Simulation summary

compound; space group; case; theory; remark; result; experiment
NaCu₂; #227; fixed NaPt₂ cell; r2SCAN; -; "Poisson's ratio (Hill) 0.203; aggregate compressional wave velocity V_P 3.632 km s⁻¹; isotropic aggregate V_S 2.218 km s⁻¹; Debye temperature Θ_D from the average sound velocity 280.2 K"; -
Bi2RuFeO6; R3; -; PBEsol; doubtful: it includes the strain energy of another functional's geometry; formation energy from the elements -1.1 eV atom⁻¹; -
ilmenite-type manganese metagermanate; -; -2.4% strain applied along the [0001] axis; r2SCAN; -; volume per atom 10 A^3/atom; unstrained MnGeO3 (Pbca): volume = 12.07 Å³/atom (diffraction)
ZrPt3Se8; P2/m; at 4 GPa; GFN1-xTB (tight binding); -; density of states within about 0.4 eV of the Fermi energy 0.506 states/eV per atom; -
cubic perovskite potassium metaniobate; -; ε_biax = +2% in the (001) plane, all other strains zero; PBEsol; -; "elastic strain energy 13.91 meV atom⁻¹; half-trace of the in-plane stress tensor (compression negative) 8.743 GPa"; -
GaN (gallium mononitride); #194; -; LDA; -; formation energy from the elements -0.2 eV atom⁻¹; GaN (P63mc): formation enthalpy = -160 kJ/mol (298 K, thermochemical tables)
Ag3CuIn8; C222; -0.8% uniaxial strain along [100]; PBE+D3(BJ); -; density of states within about 0.4 eV of the Fermi energy 0.373 states/eV per atom; -
Mo₃Si₅C₈; #156; ε_biax = +1.5% in the (0001) plane, all other strains zero; rSCAN; -; density of states within about 0.4 eV of the Fermi energy 0.393 states/eV per atom; -